Within DFT-r2SCAN, ZrTi2Ag3Zn3In3 in Cmm2 is found to have an atomic volume of 17.8 Å3/atom.

Zn2Y2Cu2As3P in Cm was studied in HISS (remark: doubtful), where its electron effective mass m* equals 0.37 m₀.

Within DFT-HSE06, Mo5Al in Cmmm is found to have a density of states within about 0.2 eV of the Fermi energy of 0.751 states/eV per atom, a G_VRH of 87.51 GPa, an E_VRH of 235.4 GPa, a Hill-averaged Poisson ratio of 0.345, a polycrystalline longitudinal sound velocity of 6.334 km s⁻¹ and an aggregate shear-wave velocity VS of 3.081 km s⁻¹.

Within MACE-MPA-0 (machine-learned potential), the beryllium sulfide BeS in P4₂/mnm, tetragonal is found to have a frequency of the highest optical mode at Γ in the computed cell of 545.3 cm⁻¹.

Within optPBE-vdW, the silver indium fluoride Ag₂InF₅ in Immm, orthorhombic is found to have an electron effective mass m* of 0.47 m₀.

the rubidium cadmium indium bromide RbCdInBr₆ in P312, trigonal was studied in DFT-r2SCAN, where its calculated bandgap energy equals 3.24 eV.

Within DFT-PBEsol, As₃Mg₂Na₄SbZn₂ in Fmm2, orthorhombic is found to have an atomic volume of 22.6 Å3/atom.

B₂LuO₆Sc in R3̄, rhombohedral (uniaxial strain ε = -0.5% along [0001]) was studied in DFT-r2SCAN, where its atomic volume equals 10.6 Å3/atom.

Ti2HfMoC4 in P2/m was studied in DFT-r2SCAN, where its atomic volume equals 10.7 Å3/atom.

cubic O₃W (sheared by +4.5% between the [001] and [110] axes) was studied in DFT-HSE06, where its mean nearest-neighbour (NN) spacing equals 1.892 Å, its minimum distance from O to its nearest neighbors equals 1.891 Å and its d_max from O to its first coordination shell equals 1.892 Å.

fct CoPt was studied in DFT-HSE06 (remark: doubtful: the cell isn't fully relaxed), where its density of states within about 0.4 eV of the Fermi energy equals 0.561 states/eV per atom, its spin polarization around the Fermi energy equals -66.32 % and its largest on-site spin moment equals 2.372 μB. Measurements on it find an ordered moment of 1.7 μB (for Co, on a powder).

ordered Hf₀.₅Ti₀.₅Ir₃ in Fm3̄m, cubic was studied in PET-MAD-S 1.6 (machine-learned potential), where its ΔEf equals -0.80 eV per atom.

As₂In₅NP₂ in R3m, rhombohedral (under 3 GPa) was studied in DFT-r2SCAN, where its atomic volume equals 23.7 Å3/atom.

Within vdW-DF3-opt2, BaInAl in I4/mmm is found to have a minimum optical phonon frequency ω_min at the Γ point (imaginary modes negative) of 58.19 cm⁻¹.

MnNi2Ga in Fm-3m was studied in N12, where its minimum optical phonon frequency ω_min at the Γ point (imaginary modes negative) equals 157.8 cm⁻¹.

Within DFT-PBEsol, intermetallic HfTaRh₂ in P1̄, triclinic is found to have a density of states within about 0.4 eV of the Fermi energy of 0.668 states/eV per atom, a G_VRH of 47.42 GPa, an E_VRH of 132.4 GPa, a frequency of the highest optical mode at Γ in the computed cell of 211.8 cm⁻¹, a Hill-averaged Poisson ratio of 0.396 and a polycrystalline longitudinal sound velocity of 4.410 km s⁻¹.

AgAsCl₆Cs in C2, monoclinic (uniaxial strain ε = +0.5% along [001]) was studied in PET-OMAD-S (machine-learned potential), where its minimum optical phonon frequency ω_min at the Γ point (imaginary modes negative) equals 29.04 cm⁻¹.

ordered MgSe₀.₂Te₀.₈ in I4̄m2, tetragonal (lattice parameters set to Mg₅STe₄ values) was studied in DFT-PBEsol, where its minimum optical phonon frequency ω_min at the Γ point (imaginary modes negative) equals 35.61 cm⁻¹, its one-third of the trace of the high-frequency dielectric tensor equals 5.514, its long-wavelength index of refraction (isotropic average) equals 2.348 and its birefringence n∥ − n⊥ relative to the optic axis equals 0.001.

Within DFT-PBEsol, intermetallic Ir₂NiAgAl₄ in Cmmm, orthorhombic is found to have a minimum optical phonon frequency ω_min at the Γ point (imaginary modes negative) of 91.08 cm⁻¹, an electron-phonon coupling constant λ of 0.323 and a mean free path of electrons at 300 K of 10.66 nm.

Within DFT-r2SCAN, intermetallic BaMgIn₃ in I4̄m2, tetragonal is found to have a cell parameter a of 4.838 Å, a c of 12.61 Å, a ρ of 5.695 g cm⁻³, a mean nearest-neighbour (NN) spacing of 3.078 Å, a minimum distance from Ba to its nearest neighbors of 3.711 Å and a d_max from Ba to its first coordination shell of 3.973 Å.

Within DFT-PBEsol, intermetallic TiAu in P4/mmm, tetragonal is found to have an atomic volume of 16.2 Å3/atom. Experimentally, TiAu (Pm-3m) has a volume of 17.23 Å³/atom (diffraction).

Within DFT-r2SCAN, intermetallic Ni₂CuSn in I4/mmm, tetragonal ((001) biaxial strain, ε = +1%) is found to have a cell parameter a of 3.896 Å, a c of 6.826 Å, a ρ of 9.605 g cm⁻³, a mean nearest-neighbour (NN) spacing of 2.590 Å, a minimum distance from Cu to its nearest neighbors of 2.590 Å and a d_max from Cu to its first coordination shell of 2.755 Å.

Ag₂LiS₄Sb in I4̄, tetragonal (uniaxial strain ε = +0.5% along [110]) was studied in DD-r²SCANH, where its calculated lowest direct band-gap energy E_dir equals 2.303 eV.

Within PET-OMAD-S (machine-learned potential), the potassium aluminum sulfide KAlS₃ in Cmc2₁, orthorhombic (remark: without LO-TO splitting) is found to have a highest optical phonon frequency at Γ of 471 cm⁻¹.

HfNbSi2C4 in P3m1 (-2.25% biaxial strain in the (0001) plane) was studied in DFT-HSE06 (remark: without LO-TO splitting), where its highest optical phonon frequency at Γ equals 844 cm⁻¹.

CHf₄O in P2/m, monoclinic was studied in WC, where its density of states within about 0.2 eV of the Fermi energy equals 0.794 states/eV per atom.

Within PET-OMAD-S+D3(BJ) (machine-learned potential), the silver gallium telluride AgGaTe₂ in I4̄2d, tetragonal (sheared by +1.2% between the [100] and [001] axes) (remark: without LO-TO splitting) is found to have a highest optical phonon frequency at Γ of 212 cm⁻¹.

intermetallic MgScZnNi in F4̄3m, cubic was studied in HISS, where its calculated bandgap energy equals 0.00 eV.

intermetallic MoRh in P4/mmm, tetragonal was studied in DFT-PBEsol, where its density of states within about 0.4 eV of the Fermi energy equals 0.636 states/eV per atom and its frequency of the highest optical mode at Γ in the computed cell equals 240.9 cm⁻¹.

Within DFT-r2SCAN, the scandium gallium aluminum nitride ScGaAlN₃ in P3m1, trigonal (uniaxial ε_[11̄00] = +1%, ε⊥ = 0) is found to have a calculated lowest direct band-gap energy E_dir of 2.405 eV.

TiSi4C5 in P3m1 was studied in SevenNet-0 (machine-learned potential), where its bulk elastic modulus equals 204 GPa.

Within rVV10, intermetallic W₃Rh₅ in Amm2, orthorhombic is found to have a ΔEf of -0.18 eV per atom.